Ti3IrCo2 [P-3m1] by SevenNet-l3i5 (machine-learned potential) -> E<sub>form</sub> -0.61 eV per atom
YTlB<sub>2</sub>O<sub>6</sub> [R-3, no. 148] by mBEEF -> E<sub>form</sub> -2.58 eV per atom
K2Zn2STeSe [No. 8] by PBEsol -> E<sub>form</sub> -0.85 eV per atom
Sc<sub>4</sub>In<sub>3</sub>N<sub>7</sub> [I4/mmm, no. 139], I4/mmm site ordering, fraction of unlike pairs = 38% by PET-OMat-S+D3(BJ) (machine-learned potential) -> E<sub>form</sub> -1.13 eV per atom
GaB<sub>3</sub>NP<sub>3</sub> [Pm, no. 6] by PBEsol -> E<sub>form</sub> -0.10 eV per atom
Sc<sub>4</sub>As<sub>2</sub>Se<sub>3</sub> [C2/m, no. 12] by r2SCAN -> E<sub>form</sub> -1.65 eV per atom
Rb<sub>2</sub>VSeCl<sub>5</sub> [I4mm, no. 107] by vdW-DF3-opt1 -> E<sub>form</sub> -1.58 eV per atom
MgCu<sub>2</sub>HfTe<sub>4</sub> [I-42m, no. 121] by PBEsol -> E<sub>form</sub> -0.35 eV per atom
Hf4NbSe5Te5 [P3m1] by HSE06 (remark: doubtful: it includes the strain energy of another functional's geometry) -> E<sub>form</sub> -1.13 eV per atom
TiMnS<sub>8</sub> [P422, no. 89] by PBEsol -> E<sub>form</sub> -0.47 eV per atom
Mg<sub>2</sub>GeO<sub>4</sub> [P-3m1, no. 164] by SCAN (remark: doubtful: it includes the strain energy of another functional's geometry) -> E<sub>form</sub> -2.57 eV per atom
VPtSSe<sub>3</sub> [P3m1, no. 156] by r2SCAN+D3(BJ) -> E<sub>form</sub> -0.66 eV per atom
CoCu4Ti7 [Cmm2] by PBEsol -> E<sub>form</sub> -0.01 eV per atom
CrRh<sub>4</sub> [I4/m, no. 87] by MACE-MPA-0 (machine-learned potential) -> E<sub>form</sub> -0.06 eV per atom
Y<sub>3</sub>Ag<sub>2</sub>Al<sub>7</sub> [R-3m, no. 166] by r2SCAN -> E<sub>form</sub> -0.51 eV per atom
SrGa2Te4 [Cccm] by LDA (remark: doubtful: it includes the strain energy of another functional's geometry) -> E<sub>form</sub> -0.71 eV per atom
Bi<sub>2</sub>SbTe<sub>3</sub> [P-3m1, no. 164] by vdW-DF2 (remark: doubtful: it includes the strain energy of another functional's geometry) -> E<sub>form</sub> -0.10 eV per atom
ErTi<sub>3</sub>N<sub>4</sub> [P6<sub>3</sub>/mmc, no. 194] by r2SCAN -> E<sub>form</sub> -1.87 eV per atom
CsRb<sub>3</sub>P<sub>2</sub>Cl<sub>10</sub> [Pmm2, no. 25] by PET-MAD-S 1.6 (machine-learned potential) -> E<sub>form</sub> -1.51 eV per atom
PtTeSe [P-3m1, no. 164] by rMS-RPBEl (remark: doubtful: it includes the strain energy of another functional's geometry) -> E<sub>form</sub> -0.33 eV per atom
Cu3Se2 [R32] by SevenNet-l3i5 (machine-learned potential) -> E<sub>form</sub> -0.13 eV per atom [experiment: Cu3Se2 (P-421m): formation enthalpy -0.205 eV/atom (powder, 298.15 K, calorimetry)]
Y<sub>5</sub>Zn<sub>3</sub> [P6<sub>3</sub>/mcm, no. 193] by HSE06 (remark: doubtful: it includes the strain energy of another functional's geometry) -> E<sub>form</sub> -0.18 eV per atom
Ti<sub>3</sub>Rh<sub>6</sub>SnGe<sub>2</sub> [Immm, no. 71] by MACE-MPA-0 (machine-learned potential) -> E<sub>form</sub> -0.76 eV per atom
T′-La2CuO4 [I4/mmm] by PBEsol -> E<sub>form</sub> -2.68 eV per atom